Computed values

PET-MAD-S 1.6 (machine-learned potential) gives Ru3Rh (No. 187) ((0001)-plane biaxial strain: -1%) (remark: without LO-TO splitting) a maximum zone-center phonon frequency (no LO-TO splitting) of 239 cm^-1.
GGA-PBEsol gives ZnSiN2 (No. 156) a theoretical lowest direct bandgap of 0.601 eV.
revPBE gives a two-dimensional (2D) nanosheet of SnPtSe4 (under an in-plane biaxial strain of +2%) an ionisation energy of 5.48 eV.
PET-MAD-S 1.6 (machine-learned potential) gives Ru2SnSeS2 (Pc) (+3% uniaxial strain along [010], other dimensions held) a strain energy per atom of 12.60 meV atom⁻¹ and a uniaxial normal stress (compression negative) of 7.198 GPa.
GGA-PBEsol predicts that PbSnNb2O6 (No. 123) ((100)-plane biaxial strain: +2.4%, cell clamped out of plane) has a theoretical electronic band gap of 0.00 eV.
GGA-PBEsol predicts that CsRbCl2 (P4/mmm) has an average electron effective mass of 0.38 m₀.
MACE-MPA-0 (machine-learned potential) gives TiO2 (No. 152) ((0001)-plane biaxial strain: +2.4%) a strain energy per atom of 4.206 meV atom⁻¹ and an average in-plane normal stress (+ tensile, − compressive) of 0.630 GPa.
SevenNet-0 (machine-learned potential) gives La2AuGe3Si3 (Amm2) a softest optical mode frequency at q = 0 (negative if unstable) of -124.7 cm^-1.
optB88-vdW predicts that Nb2Re2Se7Te (No. 6) ((001)-plane biaxial strain: -3%) has a density of states within about 0.4 eV of the Fermi energy of 0.515 states/eV per atom.
PBE+D3(BJ) predicts that Nb2S3Se (No. 156) has a V/N of 19.3 Å3/atom.
GGA-PBEsol predicts that HfTi2IrSi4 (No. 6) has a heat of formation of -0.70 eV/atom.
GGA-PBEsol predicts that GaBAs2 (No. 160) has a V/N of 17.9 Å3/atom.
HSE06@PBE predicts that AlB3N2As2 (No. 25) (P = 6 GPa) (remark: doubtful: the step to a band edge, which was taken from another method's bands, may not hold here) has a theoretical electronic band gap of 1.08 eV.
HSE06 gives a two-dimensional (2D) nanosheet of ScSbSe2Te a theoretical lowest direct bandgap of 1.124 eV.
PET-OMat-S (machine-learned potential) predicts that YAlO3 (No. 167) (P = 2 GPa) has a V/N of 10.3 Å3/atom. As measured, YAlO3 (P63/mmc) at ambient pressure has a volume of 12.34 Å³/atom (diffraction).
LDA gives L10 NiPt (P4/mmm) a softest optical mode frequency at q = 0 (negative if unstable) of 199.1 cm^-1.
LDA gives VZrSSe3 (No. 156) a density of states within about 0.2 eV of the Fermi energy of 0.428 states/eV per atom, a degree of spin polarisation around E_F of 27.71 % and a largest local spin magnetic moment μ_spin of 0.945 μB.
GGA-PBEsol predicts that LiVTe2 (No. 166) has a volumetric mass density of 5.761 g/cm³, a mean NN distance of 2.787 Å, an a-axis lattice constant of 3.911 Å, a unit-cell parameter c of 20.44 Å and a mean V-site bond distance (CN = 6) of 2.743 Å.
PET-MAD-S 1.6 (machine-learned potential) gives Ca2BiCl (No. 156) an isotropic shear modulus μ (Hill approximation) of 4.84 GPa, a polycrystalline Young's modulus (Hill) of 13.65 GPa, a c11 of 36.97 GPa, a c12 of 16.48 GPa, a c13 of 19.60 GPa and a c33 of 44.89 GPa.
GGA-PBE gives PbTiN2 (No. 166) a heat of formation of -0.37 eV/atom.
r²SCAN+rVV10 gives PbSiCSn (No. 160) a density of states within about 0.2 eV of the Fermi energy of 0.340 states/eV per atom and an average electron speed at the Fermi level of 8.608 10⁵ m/s.
PW91 gives Si7C (P3m1) (+1.6% uniaxial strain along [11-20], other dimensions held) a N(E_F) of 0.075 states/eV per atom.
PET-OMAD-S (machine-learned potential) predicts that CaMgZn4As4 (No. 10) ((001)-plane biaxial strain: -2.4%) (remark: without LO-TO splitting) has a maximum zone-center phonon frequency (no LO-TO splitting) of 248 cm^-1.
GGA-PBEsol predicts that Hg3SeTe2 (No. 44) (keeping the Cd3SeTe2 lattice) has a mean NN distance of 2.703 Å and a mean Hg-site bond distance (CN = 4) of 2.754 Å.